Crystal & Space group & Case & measured & Method & Remark & Result \\
\hline
Hf2Zr2S5Se3 & No. 6 & - & - & HSE06+D3(BJ) & - & calculated maximum bandgap in the neighbourhood of the Fermi energy 1.027 eV; calculated HOMO-LUMO energy gap ΔE_HL 1.027 eV \\
chalcopyrite CuAlTe2 & - & indium substitutional on aluminum, 1 out of 8 & undoped CuAlTe2 (I-42d): band gap = 2.06 eV & evGW@r2SCAN & - & calculated maximum bandgap in the neighbourhood of the Fermi energy 1.673 eV; calculated HOMO-LUMO energy gap ΔE_HL 1.673 eV \\
Ga5Al3As8 & No. 160 & - & - & DFT (r2SCAN) & - & calculated maximum bandgap in the neighbourhood of the Fermi energy 1.229 eV; calculated HOMO-LUMO energy gap ΔE_HL 1.229 eV \\
wolframite InTaO4 & P2/c & - & - & AM05 & - & calculated maximum bandgap in the neighbourhood of the Fermi energy 3.642 eV; calculated HOMO-LUMO energy gap ΔE_HL 3.642 eV \\
Sc7NiCl12 & No. 148 & neutral scandium self-interstitial, 40-atom supercell & - & hybrid DFT (HSE06) & - & calculated maximum bandgap in the neighbourhood of the Fermi energy 0.579 eV; calculated HOMO-LUMO energy gap ΔE_HL 0.579 eV; total magnetic moment per cell 3 μB; largest on-site spin moment 0.765 μB \\
Ga5AlNP5 & Pm & neutral P vacancy (site 5 of 5), 24-atom cell & - & DFT (r2SCAN) & - & calculated maximum bandgap in the neighbourhood of the Fermi energy 0.497 eV; calculated HOMO-LUMO energy gap ΔE_HL 0.000 eV \\
Sn5S6Se4 & No. 164 & - & SnS1.2Se0.8 (alloy, P-3m1): band gap = 1.71 eV (300 K, piezoreflectance) & HISS & - & calculated maximum bandgap in the neighbourhood of the Fermi energy 1.402 eV; calculated HOMO-LUMO energy gap ΔE_HL 1.402 eV \\
Rb2Ag2SeTe & No. 187 & neutral silver on the tellurium site, 24-atom supercell & - & hybrid DFT (HSE06) & doubtful: the moment doesn't fit the electron count, so bands are partly filled on this k-mesh & calculated maximum bandgap in the neighbourhood of the Fermi energy 1.135 eV; calculated HOMO-LUMO energy gap ΔE_HL 0.000 eV; total magnetic moment per cell 0.750 μB; largest on-site spin moment 0.056 μB \\